First-principles data

Crystal & Space group & System & Method & Remark & Result & lab value \\
\hline
magnesium orthosilicate (Mg$_2$SiO$_4$) & Cmc2$_1$ & P = 10 GPa & PBEsol & - & volume 8.3 Å³ per atom & Mg2SiO4 (Pnma) at ambient pressure: volume = 10.37 Å³/atom (diffraction) \\
LiBa2CuO4 & P4/mmm & - & PBEsol & - & energy of formation -1.90 eV per atom & - \\
BiCuO$_2$ & P6$_3$/mmc & - & TM & - & mean electron mass 0.40 electron masses & - \\
CaZrPbO$_5$ & P$\bar{1}$ & - & DD-RSH-CAM & - & theoretical band gap 4.08 eV & - \\
PdNiAuIn & P$\bar{1}$ & - & SevenNet-0 (machine-learned potential) & doubtful: it relaxed to a cell whose proportions differ from the given one's by over 8% & volume 16.1 Å³ per atom & - \\
MgCdHg3S5 & R3m & - & PBEsol & - & volume 24.6 Å³ per atom & - \\
ordered PbZnSe$_{1.5}$Te$_{0.5}$ & R3m & - & PBEsol & - & mean electron mass 0.47 electron masses & - \\
AlZn3 & R-3m & +1.5% biaxial strain in the (0001) plane & HSE06 & doubtful: differences from other cells or methods may come from unequal k-meshes, smearings or other settings & energy relative to the unstrained cell 3.187 meV/atom; mean in-plane stress, positive in tension 2.175 GPa & - \\
V2O5 & P-1 & +1% uniaxial strain along [100] & DD-r2SCANH & - & theoretical smallest direct gap 3.933 eV & unstrained V2O5 (Pmmn): smallest direct gap = 2.3 eV (powder, diffuse reflectance) \\
Cd$_2$HgSe$_3$ & Cc & - & optPBE-vdW & without LO-TO splitting & top optical phonon 177 cm⁻¹ & - \\
NaAg2ScCl6 & R-3 & -1% uniaxial strain along [1-100] & r2SCAN & - & lowest optical phonon at the zone centre (negative if imaginary) 33.61 cm⁻¹; mean electronic relative permittivity 3.450; long-wavelength refractive index (mean over directions) 1.857 & - \\
Na$_2$GeBrCl$_3$ & Amm2 & - & LDA & - & energy of formation -1.73 eV per atom & - \\
Ta$_2$WSi$_6$ & C222 & - & PBEsol & - & density of states within about 0.2 eV of the Fermi level 0.306 states/eV per atom; shear modulus (Hill average) 154.4 GPa; Young's modulus (Hill average) 371.3 GPa; Poisson's ratio (Hill average) 0.203; longitudinal speed of sound in a polycrystal 6.621 km/s; transverse speed of sound in a polycrystal 4.044 km/s & - \\
Ni5Au & P4/mmm & - & rVV10+SOC & - & density of states within about 0.2 eV of the Fermi level 1.528 states/eV per atom; largest spin moment on one atom 0.632 μB; largest orbital moment on one atom, in size 0.061 μB & - \\
Ta2V2WMn & P4mm & - & r2SCAN & - & lowest optical phonon at the zone centre (negative if imaginary) 60.96 cm⁻¹ & - \\
Li$_4$CaSb$_2$ & R$\bar{3}$m & - & PET-OMat-S+D3(BJ) (machine-learned potential) & - & energy of formation -0.80 eV per atom & - \\
WPtMo$_2$S$_8$ & P$\bar{6}$m2 & - & BEEF-vdW & - & energy of formation -0.58 eV per atom & - \\
ZrSn$_3$S$_4$Se$_4$ & P3m1 & - & LDA & doubtful: it includes the strain energy of another functional's geometry & energy of formation -0.69 eV per atom & - \\
Cu$_2$TlAlS$_4$ & I$\bar{4}$2m & - & HSE06 & - & energy of formation -0.65 eV per atom & - \\
Co4As4SeS3 & R3 & - & HSE06 & - & density 6.750 g/cm³; mean distance to the nearest neighbour 2.295 Å; lattice constant a 7.922 Å; lattice constant c 9.650 Å; mean distance from As to its 4 nearest neighbours 2.340 Å & - \\
TaTi$_2$InB & P4/mmm & - & AM05 & - & energy of formation -0.29 eV per atom & - \\
Ti$_6$HfAl & P$\bar{6}$m2 & - & HSE06 & - & energy of formation -0.06 eV per atom & - \\
Zr$_6$N & P$\bar{3}$1m & - & HSE06 & - & density of states within about 0.2 eV of the Fermi level 0.535 states/eV per atom & - \\
CoGaGe & F$\bar{4}$3m & - & PET-OMat-S (machine-learned potential) & - & energy of formation -0.16 eV per atom & - \\